| Crystal | Symmetry | System | Functional | Remark | Result | measured |
|---|---|---|---|---|---|---|
| La3CTe | Pm-3m | - | r2SCAN+rVV10 | - | incompressibility 67 GPa | - |
| PbO | C2/c | (10-1) slab | r²SCAN | - | specific surface energy 0.22 J/m2 | - |
| SrSc5Ru4 | P4/nmm | - | r²SCAN | - | mass density 5.28 g/cm3; decomposition energy (negative if stable) 49 meV/atom; energy of cohesion 5.17 eV/atom; D(EF) 0.68 per eV per atom | - |
| BaPt2Au3 | P6/mmm | (21-31) slab | r²SCAN | - | specific surface energy 1.05 J/m2 | - |
| Ca4AlTaO8 | P2_1/c | (010) slab | r²SCAN | - | specific surface energy 1.25 J/m2 | - |
| CdIn2SiP4 | I-42m | - | r2SCAN+rVV10 | - | cell volume per atom 23.2 Å³ per atom | - |
| Zn2(OH)3Cl | Pnma | - | r2SCAN+rVV10 | - | cell volume per atom 10.8 Å³ per atom | - |
| Fe4CoAs4 | I4/m | - | r²SCAN | - | ΔEf -0.05 eV/atom | - |
| Mg3Cr2F12 | P2_1/c | - | HSE | - | computed VBM–CBM gap 5.55 eV | - |
| AcHO | P4/nmm | - | r²SCAN | - | cell volume per atom 17.5 Å³ per atom | - |
| Zn2Ta2NF11 | P4/mmm | - | r²SCAN | - | cell volume per atom 15.7 Å³ per atom | - |
| CaSn2O5 | Cmcm | ion: Cu, by: interstitial, directions: 1 | HSE06 (on a learned potential's structures, which DFT didn't relax again where its forces were small, with any size correction from that potential's own relaxations, and in HSE06's lattice) | here with no correction for the supercell's size | HSE06 migration barrier of interstitial Cu along the lowest-energy path 1.30 eV | - |
| Hf2InN | P6_3/mmc | (20-23) slab | r²SCAN | - | specific surface energy 1.66 J/m2 | - |
| LiCrF6 | Pna21 | - | r2SCAN+U+rVV10 | - | incompressibility 22 GPa | - |
| Ag2ZnSiO4 | Pc | - | r2SCAN+rVV10 | - | cell volume per atom 12.8 Å³ per atom | volume 12.98 Å³/atom (diffraction) |
| Sr2CoO4 | I4/mmm | - | r²SCAN | - | mass density 5.54 g/cm3; decomposition energy (negative if stable) 18 meV/atom; energy of cohesion 5.11 eV/atom; D(EF) 0.29 per eV per atom | - |
| Ag2Ni2Mo3O12 | P2_12_12_1 | - | r2SCAN+U | - | shear modulus μ 31 GPa; E-modulus 79 GPa | - |
| Ti29TaN31 | P3m1 | - | r²SCAN | - | shear modulus μ 196 GPa; E-modulus 481 GPa | - |
| In8Ga3AlAs12 | I-4 | (106) slab | r²SCAN | - | specific surface energy 0.62 J/m2 | - |
| Ag2MoO4 | Pnma | - | r2SCAN+rVV10 | - | ΔEf -1.30 eV/atom | Ag2MoO4 (Fd-3m): formation enthalpy -840.9 kJ/mol |
| Mo5As2P4 | P-6m2 | - | r²SCAN | - | shear modulus μ 97 GPa; E-modulus 248 GPa | - |
| Nb2Co3Rh3 | Im-3m | - | r²SCAN | the magnetic order is undecided | total magnetic moment per atom 0.40 μ_B/atom | - |
| SrLa2Al3O9 | P-3m1 | - | r²SCAN | the magnetic order is undecided | total magnetic moment per atom 0.06 μ_B/atom | - |
| MnAl30SiO48 | P1 | - | HSE | - | computed VBM–CBM gap 4.95 eV | - |
| Ca8HgGe15O40 | P1 | - | r2SCANh | - | total magnetic moment per atom 0.00 μ_B/atom | - |
| V3(PO4)2 | P4_332 | - | HSE | - | max. atomic moment 2.17 μ_B; μ0M 0.00 T; energy of the lowest non-ferromagnetic order relative to the ferromagnetic state -212 meV per magnetic atom | - |
| Mo2SeS3 | P3m1 | - | r2SCAN+rVV10 | - | total magnetic moment per atom 0.00 μ_B/atom | - |
| ordered Mg0.8Zn0.2O | R-3m | - | HSE | - | ΔEf -2.52 eV/atom | - |
| LiGdMgN2 | P2/m | - | r²SCAN | the magnetic order is undecided | max. atomic moment 6.91 μ_B; μ0M 1.31 T; energy of the lowest non-ferromagnetic order relative to the ferromagnetic state 0.0 meV per magnetic atom | - |
| Na2CS3 | C2/c | - | r2SCAN+rVV10 | - | total magnetic moment per atom 0.00 μ_B/atom | - |
| LuRh | Pm-3m | (221) slab | r²SCAN | - | work function 3.31 eV | - |
| TaZn2Ga | P4/mmm | (001) slab | r²SCAN | - | specific surface energy 1.80 J/m2 | - |